Calculated properties

Task: estimate the DFT-r2SCAN result for Ca2RhIrO6 [P21/c].
Answer: ΔE_f -1.91 eV per atom

Task: estimate the rev-vdW-DF2 result for Ge3As2Te6 [R-3m].
Answer: ΔE_f -0.05 eV per atom

Task: estimate the DFT-r2SCAN result for Sc2Cu17 [P63/mmc].
Answer: ΔE_f -0.07 eV per atom

Q: What does DFT-r2SCAN give for Rb6PdSn2 [R-3m]?
A: The ΔE_f is -0.13 eV per atom.

Task: estimate the DFT-r2SCAN result for GdNi2Ge2 [I4/mmm].
Answer: ΔE_f -0.69 eV per atom

In the lab, Ni3Ge (Pm-3m) shows a formation enthalpy of -117 kJ/mol.
Task: estimate the DFT-r2SCAN result for L12 Ni3Ge [Pm-3m].
Answer: ΔE_f -0.24 eV per atom

Q: What does DFT-r2SCAN give for Sc6AsSe5 [C2/m]?
A: The ΔE_f is -1.80 eV per atom.

Task: estimate the r2SCAN+rVV10 result for TiGeSb [P4/nmm].
Answer: ΔE_f -0.48 eV per atom

Task: estimate the DFT-r2SCAN result for Zr5OsIr2 [Amm2].
Answer: ΔE_f -0.68 eV per atom

Q: What does DFT-r2SCAN give for inverse spinel Mn2FeO4 [Imma]?
A: The ΔE_f is -1.92 eV per atom.

Q: What does DFT-r2SCAN give for Tm4Ga3Si [Pmm2]?
A: The ΔE_f is -0.79 eV per atom.

Q: What does r2SCANh give for ordered Mg0.5Hg0.5SiAs2 [I-4]?
A: The ΔE_f is -0.25 eV per atom.

Task: estimate the DFT-HSE06 result for CdAu2SiO4 [I-4].
Answer: ΔE_f -0.99 eV per atom

Q: What does DFT-r2SCAN give for ThNi2In [Fm-3m]?
A: The ΔE_f is -0.32 eV per atom.

Q: What does DFT-r2SCAN give for EuInN [Cmcm]?
A: The ΔE_f is -0.76 eV per atom.

In experiments on Cu3SbS4 (I-42m), the formation enthalpy is -248 kJ/mol, or -0.321 eV/atom (powder, 298 K, EMF).
Q: What does DFT-r2SCAN give for famatinite (Cu3SbS4)?
A: The ΔE_f is -0.31 eV per atom.